Computed values

| compound | space group | case | lab value | functional | remark | computed band gap [eV] |
|---|---|---|---|---|---|---|
| beryllium zirconium silicide BeZrSi | #194 | - | - | DFT (PBEsol) | - | 0.00 |
| indium aluminum arsenide In2AlAs3 | #119 | in the In2AlP3 lattice | - | HSE06@PBE | - | 1.74 |
| α-rhombohedral B | - | under biaxial strain of -1% in the (0001) plane | unstrained B (phase not stated): band gap = 1.5 eV (0 K) | r2SCAN0 | - | 2.49 |
| cubic antiperovskite K3BrO | - | - | - | HSE06@PBE | - | 2.42 |
| indium phosphide InP | - | P = 4 GPa | InP (F-43m) at ambient pressure: band gap = 1.35 eV (300 K) | HSE06@PBE | - | 1.68 |
| aluminum antimonide AlSb | - | P = 2 GPa | AlSb (zincblende, F-43m) at ambient pressure: band gap = 1.62 eV | HSE06 hybrid DFT | - | 1.64 |
| half-Heusler LiZnP | - | P = 4 GPa | LiZnP (F-43m) at ambient pressure: band gap = 2.04 eV (optical measurement at room temperature) | DFT (PBEsol) | - | 1.06 |
| rocksalt CaTe | #225 | - | optical gap = 4.1 eV | DFT (PBE) | - | 1.55 |
| zinc-blende BP | F-43m | +2.25% shear strain between [110] and [001] | unstrained BP (adamantine, F-43m): band gap = 2.0 eV (300 K) | GW (G₀W₀@PBE) | - | 1.79 |
| ScAlN2 | R-3m | - | - | DFT (PBE) | - | 0.80 |
| TaMo | Cmmm | on the lattice of WMo | - | r2SCAN meta-GGA | - | 0.00 |
| NaSnAs | P63mc | on the lattice of NaSnP | unstrained NaSnAs (P63mc): band gap = 0.65 eV (powder, diffuse reflectance) | DFT (PBEsol) | - | 0.44 |
| tantalum molybdenum nitride TaMoN2 | #187 | in the VMoN2 lattice | - | r2SCAN meta-GGA | - | 0.00 |
| lithium lead fluoride LiPbF3 | #221 | - | - | HSE06 hybrid DFT | - | 5.19 |
| cadmium lead fluoride CdPb3F8 | #221 | - | - | HSE06@PBE | - | 5.60 |
| zinc-blende BeSe | F-43m | +0.75% uniaxial strain along [111] | unstrained BeSe (F-43m): band gap = 4.2 eV | HSE06@PBE | - | 3.43 |
| magnesium cadmium selenide MgCdSe2 | #156 | in the MgZnSe2 lattice | - | DFT (PBE) | - | 1.67 |
| B2NP | #156 | under uniaxial strain of +2.4% in the [1-100] direction, other dimensions fixed | - | HSE06@PBE | - | 1.16 |
| CdCl2-type CdBr2 | - | under biaxial strain of +1.2% in the (0001) plane | unstrained CdBr2 (R-3m): band gap = 4.47 eV | HSE06@PBE | - | 3.68 |
| zinc selenide ZnSe | - | under biaxial strain of -1% in the (111) plane | unstrained ZnSe (F-43m): band gap = 2.67 eV (300 K, direct) | GW (G₀W₀@PBE) | - | 2.41 |
| magnesium zinc oxide MgZn2O3 | #119 | (100) in-plane biaxial strain of +2%, no out-of-plane cell relaxation | MgZn2O3 (alloy, P63mc): band gap = 3.99 eV (film, optical transmission) | rev-vdW-DF2 | - | 1.32 |
| cubic BAs | F-43m | at 3 GPa | BAs (cubic (zinc blende), F-43m) at ambient pressure: band gap = 1.82 eV (single crystal, 300 K, UV-visible absorption) | DFT (PBE) | - | 1.18 |
| MgCu2-type HfMo2 | - | - | HfMo2 (hP24 (Ni2Mn type), P63/mmc): band gap = 0 eV (a metal, no gap) | WC | - | 0.00 |
| AlBP2 | #115 | under biaxial strain of -2.25% in the (110) plane | - | TASK | - | 0.96 |
| TiSiO4 | #216 | - | - | DFT-LDA | - | 4.20 |
| potassium silver bismuth chloride K2AgBiCl6 | #225 | - | - | DFT (PBEsol) | - | 1.56 |
| beta-HgS | F-43m | - | HgS (F-43m): optical gap = 0.54 eV (film, absorption edge from transmission and reflection) | PBE0 | - | 0.68 |
| intermetallic Mo2RuCu | #99 | - | - | SCAN | - | 0.00 |
| monteponite (CdO) | - | P = 8 GPa | CdO (Fm-3m) at ambient pressure: band gap = 0.8 eV | SCAN | doubtful: the gap is so narrow that the bands may be crossed or inverted | 0.10 |
| low cristobalite (SiO2) | - | - | SiO2 (phase not stated): band gap = 9.0 eV (indirect) | HSE06@PBE | - | 7.41 |
| Al3P2Sb | I-4m2 | - | - | HSE06@PBE | - | 1.63 |
| 3C-SiC | #216 | - | band gap = 2.4 eV (cubic 3C zincblende) | PBE0 | - | 3.19 |